How well do first-principles methods describe LiPrW2O8 (P-1)?

Volume: calculated: r2SCAN 13.17 Å³/atom; HSE06 13.24 Å³/atom | lab: 12.93 Å³/atom (diffraction)